First-principles data

PtSbSe3 (C2/m)
functional: LDA (VWN)
electronic density of states near the Fermi level (within about 0.2 eV): 0.438 states/eV per atom

TaBiBa2O6 (P4/mmm), external pressure of 6 GPa
functional: PBE
electronic density of states near the Fermi level (within about 0.2 eV): 0.096 states/eV per atom

InN (indium(III) nitride) (P-6m2)
functional: r²SCAN
electronic density of states near the Fermi level (within about 0.2 eV): 0.080 states/eV per atom

CuCd2O3 (Immm), +1% (100) biaxial strain
functional: PBEsol
electronic density of states near the Fermi level (within about 0.2 eV): 0.142 states/eV per atom
strain energy E_s: 2.518 meV atom⁻¹
average in-plane stress (tensile positive): 3.514 GPa

Ru2PtCuAl2 (P-4m2), on the lattice of Co2PtCuAl2
functional: PBEsol
electronic density of states near the Fermi level (within about 0.2 eV): 1.149 states/eV per atom

Pd6InBBi (P-6)
functional: LAK
electronic density of states near the Fermi level (within about 0.2 eV): 0.306 states/eV per atom

WRh (Pm-3m)
functional: rev-vdW-DF2
electronic density of states near the Fermi level (within about 0.2 eV): 1.690 states/eV per atom
average band velocity magnitude at E_F: 4.003 10⁵ m/s

Nb2CP (P63/mmc)
functional: LDA
electronic density of states near the Fermi level (within about 0.2 eV): 0.327 states/eV per atom

hexagonal rhenium diboride (P63/mmc)
functional: LDA
electronic density of states near the Fermi level (within about 0.2 eV): 0.211 states/eV per atom

VTaO4 (Cmmm), +1% biaxial strain in the (100) plane
functional: PBE
electronic density of states near the Fermi level (within about 0.2 eV): 0.548 states/eV per atom
DOS spin polarization near E_F: 97.41 %
largest atomic spin magnetic moment: 1.785 μ_B
strain energy E_s: 3.112 meV atom⁻¹
average in-plane stress (tensile positive): 4.342 GPa

PtMoTi2Si4 (Pm)
functional: r²SCAN
electronic density of states near the Fermi level (within about 0.2 eV): 0.388 states/eV per atom

NbTaN (P4/nmm)
functional: r²SCAN
electronic density of states near the Fermi level (within about 0.2 eV): 0.546 states/eV per atom

L21 Zn2AgAu
functional: PBE+SOC
electronic density of states near the Fermi level (within about 0.2 eV): 0.233 states/eV per atom
average band velocity magnitude at E_F: 14.00 10⁵ m/s

Cu3Pt (Pm-3m)
functional: PW91
electronic density of states near the Fermi level (within about 0.2 eV): 0.431 states/eV per atom
average band velocity magnitude at E_F: 6.048 10⁵ m/s

delta-Pd2Al3 (P-3m1)
functional: PBEsol
electronic density of states near the Fermi level (within about 0.2 eV): 0.239 states/eV per atom

Ti2SiGe (C2/m), -1% (001) biaxial strain
functional: PBEsol
electronic density of states near the Fermi level (within about 0.2 eV): 0.588 states/eV per atom
strain energy E_s: 2.815 meV atom⁻¹
average in-plane stress (tensile positive): -2.538 GPa

B2 AgMg
functional: PBE+SOC
electronic density of states near the Fermi level (within about 0.2 eV): 0.285 states/eV per atom
average band velocity magnitude at E_F: 12.73 10⁵ m/s

Fe (iron) (Fm-3m), +4.5% (110) biaxial strain, out-of-plane dimension fixed
functional: r²SCAN
electronic density of states near the Fermi level (within about 0.2 eV): 0.802 states/eV per atom
average band velocity magnitude at E_F: 4.217 10⁵ m/s
DOS spin polarization near E_F: -67.96 %
largest atomic spin magnetic moment: 2.730 μ_B
measured: unstrained Fe (γ (fcc), Fm-3m): ordered moment = 0.7 μB (for Fe, approximate, metastable γ-Fe at low temperature)

CsCl-type nickel monoaluminide, constrained to the IrAl lattice
functional: PBE
electronic density of states near the Fermi level (within about 0.2 eV): 0.477 states/eV per atom
average band velocity magnitude at E_F: 6.503 10⁵ m/s
G_VRH: 47.31 GPa
isotropic Young's modulus in the Voigt–Reuss–Hill (VRH) scheme: 120.2 GPa
elastic stiffness c11: 120.6 GPa
elastic stiffness c12: 70.79 GPa
measured: unstrained NiAl (Pm-3m): shear modulus = 71.5 GPa (polycrystal, 295 K), C12 = 143.2 GPa (single crystal); unstrained NiAl (B2, Pm-3m): C11 = 211.5 GPa; unstrained NiAl (Pm-3m): Young's modulus = 188 GPa

Pb4As (I4/mmm), +4.5% shear deformation between [100] and [001]
functional: PBEsol+SOC
electronic density of states near the Fermi level (within about 0.2 eV): 0.511 states/eV per atom

Heusler Ni2MnSi
functional: PBEsol
electronic density of states near the Fermi level (within about 0.2 eV): 0.691 states/eV per atom
average band velocity magnitude at E_F: 3.853 10⁵ m/s
DOS spin polarization near E_F: -29.71 %
largest atomic spin magnetic moment: 3.111 μ_B

Ti2CN (Pmm2)
functional: r²SCAN
electronic density of states near the Fermi level (within about 0.2 eV): 0.646 states/eV per atom
average band velocity magnitude at E_F: 2.518 10⁵ m/s

Cu3Zn2Ca (Cmmm), -1.5% axial strain in the [100] direction
functional: PBE
remark: doubtful: the k-mesh, or the interpolation on it, may be too coarse
electronic density of states near the Fermi level (within about 0.2 eV): 0.463 states/eV per atom

AlRuLa2O6 (P4/mmm), external pressure of 16 GPa
functional: AM05
electronic density of states near the Fermi level (within about 0.2 eV): 0.263 states/eV per atom

AlMn2P3 (P-6m2), external pressure of 9 GPa
functional: PBE
electronic density of states near the Fermi level (within about 0.2 eV): 0.746 states/eV per atom

ZnAgCd2 (Fm-3m)
functional: PBE
electronic density of states near the Fermi level (within about 0.2 eV): 0.239 states/eV per atom
average band velocity magnitude at E_F: 13.42 10⁵ m/s
elastic stiffness c11: 55.32 GPa
elastic stiffness c12: 67.06 GPa
elastic stiffness c44: 24.92 GPa

VTi2CrC4 (C2/m), +1.6% (100) biaxial strain, out-of-plane dimension fixed
functional: r²SCAN
electronic density of states near the Fermi level (within about 0.2 eV): 0.490 states/eV per atom
strain energy E_s: 10.28 meV atom⁻¹
average in-plane stress (tensile positive): 10.75 GPa

HfMgCaGe2 (Cmmm), -2% (001) biaxial strain
functional: PBEsol
electronic density of states near the Fermi level (within about 0.2 eV): 0.279 states/eV per atom
strain energy E_s: 8.251 meV atom⁻¹
average in-plane stress (tensile positive): -3.265 GPa

MnNbC2 (Amm2)
functional: r²SCAN
electronic density of states near the Fermi level (within about 0.2 eV): 0.577 states/eV per atom
average band velocity magnitude at E_F: 3.758 10⁵ m/s
DOS spin polarization near E_F: -18.91 %
largest atomic spin magnetic moment: 2.768 μ_B

HfZrN2 (P-3m1)
functional: SCAN
electronic density of states near the Fermi level (within about 0.2 eV): 0.325 states/eV per atom
average band velocity magnitude at E_F: 4.317 10⁵ m/s

RuTiSr2O6 (I4/m)
functional: PBE
remark: doubtful
electronic density of states near the Fermi level (within about 0.2 eV): 0.248 states/eV per atom
largest atomic spin magnetic moment: 1.369 μ_B

HfTi4N5 (Immm)
functional: optB88-vdW
electronic density of states near the Fermi level (within about 0.2 eV): 0.427 states/eV per atom